Computed values

PtSiSb (space group No. 61)
functional: r2SCAN+rVV10
atomic volume: 19.3 A^3/atom
lab value: volume 18.99 Å³/atom (diffraction)

AlV2O6 (space group No. 4)
functional: r2SCAN+U
atomic volume: 9.6 A^3/atom

CdGaSbTe (space group No. 160)
functional: r2SCAN meta-GGA
atomic volume: 31.9 A^3/atom

SrCa2UN4 (space group No. 42)
functional: r2SCAN meta-GGA
atomic volume: 15.7 A^3/atom

SrHf3N4 (space group P63/mmc)
functional: DFT (PBEsol)
atomic volume: 12.6 A^3/atom

Y5N4 (space group No. 164)
functional: r2SCAN meta-GGA
atomic volume: 16.8 A^3/atom

CrB-type strontium monogermanide
functional: r2SCAN meta-GGA
atomic volume: 28.8 A^3/atom
lab value: volume 28.46 Å³/atom (diffraction)

Hf4SiC2 (space group No. 63)
functional: r2SCAN meta-GGA
atomic volume: 15.4 A^3/atom

Sr3AlSb3 (space group Cmce)
functional: r2SCAN+rVV10
atomic volume: 34.1 A^3/atom

orthorhombic lanthanum indate
functional: r2SCAN+rVV10
atomic volume: 13.9 A^3/atom
lab value: volume 13.97 Å³/atom (295 K, diffraction)

ordered Ge0.5Si0.5S2 (space group No. 82)
functional: r2SCANh
atomic volume: 23.2 A^3/atom

Pt2SnBi3 (space group Pm)
functional: r2SCAN+rVV10
atomic volume: 25.5 A^3/atom

CaAc2Ge2 (space group P4/mbm)
functional: r2SCAN+rVV10
atomic volume: 30.4 A^3/atom

ordered Cu3Sn0.5Ge0.5 (space group No. 25)
functional: r2SCAN meta-GGA
atomic volume: 13.2 A^3/atom

Nd2Zr2O7 (space group Fd-3m)
functional: r2SCAN meta-GGA
atomic volume: 14.0 A^3/atom
lab value: volume 13.86 Å³/atom (diffraction)

ZrNb5C6 (space group No. 12)
functional: r2SCAN meta-GGA
atomic volume: 11.5 A^3/atom